Compound	Space group	System	Functional	Remark	Result	experiment
SnZrO3	Amm2	under biaxial strain of +0.5% in the (010) plane	DD-r2SCANH	-	computed band gap 3.38 eV	-
Cs3H2F	P-3m1	-	PBEsol+D3	-	wavenumber of the lowest-lying optical phonon at the Brillouin zone centre (negative if imaginary) 36.45 cm⁻¹	-
UGeSe	I4/mmm	-	DFT-PBEsol	-	volume 20.4 A^3/atom	volume 21.87 Å³/atom (diffraction)
SbNS2Cl6	Immm	P = 6 GPa	HSE06+D3	-	volume 21.0 A^3/atom	SbNS2Cl6 (Immm) at ambient pressure: volume 26.22 Å³/atom (diffraction)
Cs2PtC6N6	P-31m	-	AM05	doubtful	hole effective mass (harmonic mean over directions) 6.121 m_0	-
Mg2AgF5	Cmcm	under biaxial strain of +2% in the (001) plane	r2SCAN+D4	-	computed smallest valence-to-conduction band gap at the same k-point 2.775 eV	-
HfZr2TiN4	Fmmm	-	r2SCAN+SOC	doubtful: it includes the strain energy of another functional's geometry	energy relative to the ordered Pmmm structure -9.805 meV per atom	-
SbSe2	C2	-	rMS-RPBEl	doubtful	CBM effective mass 0.27 m_0	-
SnZn4Se5	I4/mmm	P = 10 GPa	DFT-PBEsol	-	volume 17.9 A^3/atom	-
BaCu2GeS4	I-42m	-	rSCAN	doubtful	CBM effective mass 0.49 m_0	-
CoZrNi2Si4	Pmm2	-	DFT-PBEsol	-	formation energy per atom -0.53 eV/atom	-
Ag3Cu2NiSn2	R3m	-	DFT-r2SCAN	-	lattice parameter along the a axis 4.485 angstrom; lattice parameter c 22.43 angstrom; density 9.522 g cm⁻³; avg. NN distance rNN 2.655 angstrom	-
Pt4CoCuAl6	I4/mmm	under biaxial strain of +1% in the (001) plane	LAK	-	density of states within about 0.4 eV of the Fermi energy 0.340 states/eV per atom	-
cubic Hf3N4	I-43d	+1.2% uniaxial strain along [111]	DFT-PBEsol	-	CBM effective mass 0.36 m_0	-
Cd2Zr3O8	C2/m	under biaxial strain of +1% in the (010) plane	DFT-HSE06	-	d_max from O to its first coordination shell 2.402 angstrom; (010) out-of-plane strain -0.562 %	-
BaCo3Cu2	P6/mmm	-	HSEsol	-	net magnetic moment μ 0.79 μB per atom	-
UFe4B	P6/mmm	-	TM	doubtful	density of states within about 0.4 eV of the Fermi energy 1.212 states/eV per atom; spin polarization ratio near the Fermi energy -34.34 %; maximum local spin moment 1.681 μ_B	-
FePt2Mn	Pmmm	-	DFT-PBEsol	not the ground state	formation energy per atom -0.20 eV/atom	-
ZnLa5S8	I-4	-	r2SCAN+SOC	-	volume 23.8 A^3/atom	-
Ti3TaCo4	P4/mmm	-	optPBE-vdW	-	formation energy per atom -0.35 eV/atom	-
In3Ga3PAs5	R3	+1% axial strain along [0001] at fixed cross-section	DFT-r2SCAN	-	E_strain 0.862 meV per atom; σ_uniaxial (tensile > 0) 1.261 GPa	-
NbMnAs	P-62m	-	DFT (LDA)	not the ground state; doubtful: it relaxed to a cell whose proportions differ from the given one's by over 8%	bulk modulus K 240 GPa	-
BaSr2Mg3O6	C2	-	EV93	-	hole effective mass (harmonic mean over directions) 3.010 m_0	-
ScGe2BiTe5	R3m	-	optPBE-vdW	-	formation energy per atom -0.44 eV/atom	-